rVV10 predicts that C (space group I4/mmm, no. 139) has a volume of 7.5 Å3/atom. Experimentally, C (Fd-3m) has a volume of 5.67 Å³/atom (313 K, diffraction).
PBEsol+DMFT gives Co2MnZn3 (space group Cmmm, no. 65) (under biaxial strain of +0.5% in the (001) plane) a largest paramagnetic-state d-shell local moment at long times of 3.130 μ_B and a largest instantaneous d-shell magnetic moment of 3.332 μ_B.
GGA-PBEsol gives AlC2SnZr6 (space group Fm-3m, no. 225) a VRH Poisson's ratio of 0.329, a longitudinal wave velocity of the polycrystalline aggregate of 5.809 km s⁻¹, a speed of sound (shear waves, polycrystal) of 2.932 km s⁻¹ and a Debye temperature from elastic wave velocities of 372.0 K.
LDA gives MoS6V2 (space group P-6m2, no. 187) a density of states within about 0.2 eV of the Fermi energy of 0.592 states/eV per atom, a spin polarization ratio near the Fermi energy of -16.78 % and a highest spin magnetic moment among all atomic sites of 0.382 μ_B.
r²SCAN predicts that Ag2CuSn2 (space group I4mm) has a D_calc of 8.632 g/cm^3, an avg. NN distance r_NN of 2.811 Å, an a of 3.125 Å, a lattice parameter c of 20.35 Å and an avg. 1NN shell distance (Sn site) of 3.284 Å.
r²SCAN+D3(BJ) predicts that C18H10Te4 (space group P-1, no. 2) (under an applied pressure of 3 GPa) has a softest optical mode frequency at q = 0 (negative if unstable) of 44.74 1/cm.
GGA-PBEsol gives AlCu2Nb (space group Fm-3m, no. 225) an elastic tensor component C44 of 74.71 GPa, a VRH Poisson's ratio of 0.383, a longitudinal wave velocity of the polycrystalline aggregate of 5.468 km s⁻¹, a speed of sound (shear waves, polycrystal) of 2.386 km s⁻¹ and a Debye temperature from elastic wave velocities of 334.5 K.
r²SCAN predicts that eta-Mn3N2 (space group I4/mmm, no. 139) (moments aligned ferromagnetically) has a volume of 10.4 Å3/atom.
GGA-PBEsol gives CoRu2Fe (space group P4/mmm) a formation energy per atom of 0.14 eV atom⁻¹.
HSE12s gives Nb5Ge3 (space group I4/mcm) (+1% biaxial strain in the (100) plane) a density of states within about 0.4 eV of the Fermi energy of 0.363 states/eV per atom.
r²SCAN predicts that Al5InP6 (space group C222, no. 21) (under biaxial strain of -1.5% in the (001) plane) has a reciprocal of the direction-averaged inverse hole effective mass of 0.374 m_0, an energy relative to the unstrained structure of 4.135 meV per atom and a direction-averaged in-plane stress σ_ip (positive for tension) of -2.082 GPa.
PBE+U gives As2Eu2Zn (space group P63mc, no. 186) a net magnetization of 2.79 μB per atom.
GGA-PBEsol predicts that PtRu8 (space group I4/mmm, no. 139) has a volume of 13.5 Å3/atom.
PET-MAD-S 1.6 (machine-learned potential) predicts that Y3RuPb3Ge2 (space group P-62m) has a softest optical mode frequency at q = 0 (negative if unstable) of 69.91 1/cm.
GGA-PBEsol gives LuBiO4 (space group P21/c) (+0.5% uniaxial strain along [001]) a volume of 13.0 Å3/atom.
r²SCAN gives CaEuFe4Si4 (space group Cmmm, no. 65) (under biaxial strain of -1% in the (010) plane) (remark: doubtful: it relaxed to a cell whose proportions differ from the given one's by over 8%) a volume of 15.7 Å3/atom.